## La4Rh3 [I-43d], neutral antisite rhodium on the lanthanum sublattice, La-rich limit, 28-atom supercell
PBEsol results
formation energy: 3.14 eV

## Cu2O [Cmcm], (100) surface, 3.7 Å film
vdW-DF3-opt2 results
electron affinity: 4.43 eV
expt.: Cu2O (cuprite, Pn-3m): electron affinity = 3.2 eV

## CdHgGeSe4 [I-4]
HSE06 results
lattice constant a: 8.134 Å
lattice constant b: 11.58 Å
lattice constant c: 5.752 Å
density: 6.081 g/cm³
mean distance to the nearest neighbour: 2.463 Å
mean distance from Ge to its 4 nearest neighbours: 2.376 Å

## ordered Ga0.25Al0.75As0.5P0.5 [Pm], neutral gallium vacancy defect, 32-site supercell
r2SCAN results
net spin moment of the cell: 3.002 μB
largest spin moment on one atom: 0.293 μB

## NiAl4 [I4/mmm], neutral Ni-on-Al antisite (13-fold site), 45-atom cell
HSE12s results
density of states within about 0.4 eV of the Fermi level: 0.306 states/eV per atom

## MgScPt [P-62m], (10-10) slab, 12.3 Å thick film
HSE06 results
work function: 3.34 eV

## AlVO4 [Cmcm]
HSE03 results
computed band gap: 4.54 eV

## ZrNb2Mo2 [Cmcm], (001) surface, 4.7 Å film
BEEF-vdW results
remark: doubtful: it includes the strain energy of another functional's geometry
surface energy: 2.25 J/m²

## KC2N2I [C2/m]
r2SCAN results
lattice constant a: 7.395 Å
lattice constant b: 4.534 Å
lattice constant c: 9.037 Å

## Ti3Ta2NbRu6 [P4mm]
r2SCAN results
density of states within about 0.4 eV of the Fermi level: 0.976 states/eV per atom

## YTaN2O [Pnma], (110) slab, 9.2 Å thick film
HSE06 results
surface energy: 1.85 J/m²

## RhCo4Pt3 [C2/m]
MACE-MPA-0 (machine-learned potential) results
bulk modulus: 228 GPa

## Na2Li2SrP2 [R-3m]
r²SCAN+D3(BJ)-ATM results
volume: 20.4 Å³ per atom

## Ca3SiO [Imma], H substituting for O, 1 in 6
r2SCAN results
computed widest gap near the Fermi level: 0.483 eV
computed gap between filled and empty levels: 0.000 eV
expt.: undoped Ca3SiO (Imma): band gap = 0.87 eV (powder, diffuse reflectance)

## YNi2Cu4 [I4/mmm], (101) slab, 3.8 Å thick film
PBEsol results
work function: 4.77 eV

## Cu2InAlO4 [Pmma], Mg substituting for Cu (site 1 of 2), 1 in 8
HSE06 results
remark: doubtful: a missing or small moment may come from starting with too little spin, or none
computed widest gap near the Fermi level: 1.696 eV
computed gap between filled and empty levels: 0.000 eV

## MgSnIn4Se8 [R3m], neutral indium vacancy defect (4-fold site), 28-atom supercell, elemental reference states
HSE06 results
remark: doubtful: it includes the strain energy of another functional's geometry
formation energy: 0.25 eV

## ordered ScRh2In0.5Al0.5 [P4/mmm]
PET-OMAD-S (machine-learned potential) results
volume: 15.3 Å³ per atom

## LaO3 [Cmcm], (001) surface, 8.3 Å film
r²SCAN+SOC results
electron affinity: 3.63 eV

## Y3NbO7 [C2221], neutral niobium vacancy defect, 44-atom supercell, elemental reference states
HSE06 results
remark: doubtful: it includes the strain energy of another functional's geometry
formation energy: 17.28 eV

## Cu4Zn3Al2 [P-3m1], (10-10) slab, 10.8 Å thick film
LDA results
density of states within about 0.2 eV of the Fermi level: 0.316 states/eV per atom

## Ag5Au2 [C2/m]
PBEsol results
density of states within about 0.4 eV of the Fermi level: 0.260 states/eV per atom

## Cu10In5B5Se18Br2 [P1], far pair
r²SCAN+rVV10 results
interaction energy of the pair (negative for attraction): -0.718 eV

## MgIr2Sn2 [P-3m1], (10-10) slab, 11.6 Å thick film
HSE06 results
remark: doubtful: it includes the strain energy of another functional's geometry
surface energy: 1.59 J/m²